Q: What does HSE06 give for O$_5$Sc$_2$V (space group #1)?
A: The calculated min. direct gap is 2.30 eV, the density ρ is 4.18 g cm⁻³ and the energy relative to competing phases is 0 meV/atom.

Task: estimate the HSE06 result for β-Ca$_2$O$_4$Si (space group #14).
Answer: calculated min. direct gap 6.64 eV

Task: estimate the HSE06 result for CsO$_4$PSr (space group #11).
Answer: calculated min. direct gap 6.52 eV

Q: What does HSE06 give for CaH$_2$S$_2$ (space group #58)?
A: The calculated min. direct gap is 4.47 eV.

Task: estimate the HSE06 result for Zn3Al2S6 (space group R3).
Answer: calculated min. direct gap 3.71 eV, density ρ 3.17 g cm⁻³ and energy relative to competing phases 30 meV/atom

Task: estimate the HSE06 result for CdHg$_2$S$_3$ (space group #9).
Answer: calculated min. direct gap 0.95 eV

Task: estimate the HSE06 result for BBaS$_3$ (space group #14).
Answer: calculated min. direct gap 3.78 eV

Q: What does HSE06 give for CdCl$_4$Na$_2$ (space group #55)?
A: The calculated min. direct gap is 5.15 eV.

Task: estimate the HSE06 result for AgPS$_3$ (space group #12).
Answer: calculated min. direct gap 2.63 eV and calculated band-gap energy (incl. SOC) 2.34 eV

Task: estimate the HSE06 result for CaIn2SnN4 (space group I-42m).
Answer: calculated min. direct gap 1.44 eV

Task: estimate the HSE06 result for CuLiTe (space group #216).
Answer: calculated min. direct gap 2.09 eV

Task: estimate the HSE06 result for Rb2WO4 (space group C2/m).
Answer: calculated min. direct gap 6.31 eV and calculated band-gap energy (incl. SOC) 6.17 eV

Q: What does HSE06 give for ZrCoBi (space group F-43m)?
A: The calculated min. direct gap is 2.31 eV and the calculated band-gap energy (incl. SOC) is 1.26 eV.

Q: What does HSE06 give for Bi$_3$LaTe$_6$ (space group #11)?
A: The calculated min. direct gap is 1.13 eV.

Task: estimate the HSE06 result for O$_3$RaSi (space group #2).
Answer: calculated min. direct gap 5.38 eV

In the lab, MgMoO4 (C2/m) shows a band gap of 4.97 eV (single crystal, optical absorption edge).
Task: estimate the HSE06 result for beta-MgMoO4 (space group C2/m).
Answer: calculated min. direct gap 5.23 eV